Simulation summary

r²SCAN+rVV10 gives GePtS₃Se (Pm) a hole effective mass (harmonic mean over directions) of 0.912 m₀, a G_VRH of 29.41 GPa, an E_VRH of 72.28 GPa and a Hill-averaged Poisson ratio of 0.229.

DD-RSH-CAM predicts that SeO₂ (selenium dioxide) (P4₂/mbc) has a calculated band gap Eg of 6.4 eV.

r²SCAN gives NiBi2O6 (P42/mnm) (spins ferromagnetic) a net spin moment of 0.2 Bohr magnetons per atom.

r²SCAN predicts that Rb3NaAg2Bi2 (Pm) has a volume of 37 Å3/atom.

LDA predicts that chalcopyrite zinc germanium arsenide (P = 2 GPa) has a volume of 21 Å3/atom. Measurements on ZnGeAs2 (I-42d) at ambient pressure find a volume of 22.40 Å³/atom (diffraction).

PBEsol+DMFT gives paramelaconite (Cu₄O₃) (-0.75% uniaxial deformation along [100]) a largest screened d-shell local moment in the paramagnetic phase of 0.841 Bohr magnetons and a highest instantaneous on-site magnetic moment of the d electrons of 0.945 Bohr magnetons.

HSE06+D3(BJ) gives NdOI (P4/nmm) (lattice fixed to that of NdOAt) a largest atomic spin magnetic moment of 2.835 Bohr magnetons.

rVV10 predicts that GeS₂ (germanium disulfide) (P4₂/nmc) (+3% uniaxial deformation along [001]) has a volume of 23 Å3/atom. In the lab, unstrained GeS2 (I-42d) shows a volume of 22.88 Å³/atom (diffraction).

SG4 gives BeHg₄Se₃S₂ (Imm2) a volume of 25 Å3/atom.

PBEsol gives Mg2MoO5 (C2) a calculated band gap Eg of 2.3 eV.

r²SCAN gives Zr₃Nb₃Ir₂ (Pmm2) a density ρ of 10.64 g/cm³, a mean NN distance of 2.685 Å, a unit-cell parameter a of 5.229 Å, a unit cell dimension b of 5.311 Å, a c lattice constant of 5.266 Å and a ⟨dNN⟩ (Zr site, 14-fold coordination) of 3.064 Å.

LDA gives Li₂SnGeS₄ (Cm) (-1.5% isotropic strain within the (100) plane) (remark: doubtful) a hole effective mass (harmonic mean over directions) of 0.577 m₀.

r²SCAN gives CaCdCu₄O₆ (Pmm2) (+0.5% isotropic strain within the (001) plane) an average DOS within approximately ±0.4 eV of the Fermi level of 0.288 states/eV per atom, a total energy per atom referenced to zero strain of 0.283 meV per atom and an average in-plane normal stress (+ tensile, − compressive) of 0.887 GPa.

EAM (force field) predicts that Co2PdPt2 (C2/m) has a volume of 13 Å3/atom.

rVV10 gives CeIrAl₄Si₂ (P4/mmm) (remark: doubtful: the average over energy may be far from the value at the Fermi level itself, and can even change the other way) an average DOS within approximately ±0.2 eV of the Fermi level of 0.859 states/eV per atom.

HSE06 predicts that Cd3Zn2STe4 (Cm) (at 2 GPa) has a calculated band gap Eg of 1.7 eV.

HSE06 gives Zr₄C₂PSe (P-6m2) a lowest zone-centre optic mode frequency (negative when imaginary) of 107.8 cm⁻¹.

r²SCAN+rVV10 predicts that SrIr₂Si₂ (I4/mmm) (+3% strain along [100], no Poisson relaxation) has an average DOS within approximately ±0.2 eV of the Fermi level of 0.243 states/eV per atom.

mBEEF gives SrSiVBiO8 (P3) a volume of 14 Å3/atom.

HISS gives Ne (neon) (Fm-3m) a me* of 0.77 m₀. When Ne (solid, Fm-3m) is measured, the electron mass is 0.5 m_e (from Wannier series of Xe impurity, impurity exciton spectra).

HSE12s predicts that PtS₂ (platinum disulfide) (P6₃mc) (lattice fixed to that of PbS₂) has a calculated band gap Eg of 1.3 eV. Measurements on unstrained PtS2 (P-3m1) find a band gap of 0.95 eV.

r²SCAN+D3(BJ)-ATM gives CS₂ (carbon disulfide) (Pnma) (P = 1.5 GPa) a volume of 23 Å3/atom.

r²SCAN+D3(BJ) gives LuSe5 (Cmcm) (+3% biaxial strain in the (010) plane) an average DOS within approximately ±0.4 eV of the Fermi level of 0.549 states/eV per atom, a total energy per atom referenced to zero strain of 14.27 meV per atom and an average in-plane normal stress (+ tensile, − compressive) of 2.446 GPa.

vdW-DF-cx gives Mo3S3Se2Te (Cm) a calculated band gap Eg of 0.8 eV.

PBEsol predicts that CsRb₃P₂Br₁₀ (Pmm2) (P = 1 GPa) has a hole effective mass (harmonic mean over directions) of 1.465 m₀.

SG4 gives RuAl₂ (I4/mmm) (-0.5% uniaxial deformation along [001]) a volume of 14 Å3/atom.

HSE12 gives B2 lanthanum antimonide an average DOS within approximately ±0.2 eV of the Fermi level of 0.311 states/eV per atom and an average vF of 5.140 10⁵ m/s.

r²SCAN predicts that Sr₂CaRhS₆ (P2₁/c) has an average DOS within approximately ±0.4 eV of the Fermi level of 0.443 states/eV per atom, a G_VRH of 22.87 GPa, an E_VRH of 60.92 GPa, a Hill-averaged Poisson ratio of 0.332, a longitudinal wave speed cL in a polycrystal of 4.915 km/s and a polycrystalline transverse sound velocity of 2.467 km/s.

MACE-MPA-0 (machine-learned potential) gives DyPdCu₃Au (R3m) a bulk modulus K of 106 GPa.

HSE06 gives BaAl₂PbO₆ (R-3) a unit-cell parameter a of 5.186 Å, a c lattice constant of 18.96 Å, a density ρ of 5.577 g/cm³ and a mean NN distance of 2.005 Å.

r²SCAN+D3(BJ) gives C₆H₄ClAs₃ (P-1) (remark: doubtful) a me* of 0.78 m₀.

PBEsol gives LaCoGe3 (I4mm) a volume of 18 Å3/atom. Experiment gives it a volume of 18.67 Å³/atom (diffraction).